With PET-OMAD-S (machine-learned potential), we obtain for Heusler ScPd2Al (Fm-3m) (remark: without LO-TO splitting) a highest optical phonon frequency at Γ of 268 cm^-1.
With PBEsol, we obtain for wurtzite GaP (P63mc) (remark: without LO-TO splitting) a highest optical phonon frequency at Γ of 366 cm^-1. When GaP (F-43m) is measured, the highest zone-centre phonon is 364.2 cm⁻¹ (far-infrared ellipsometry).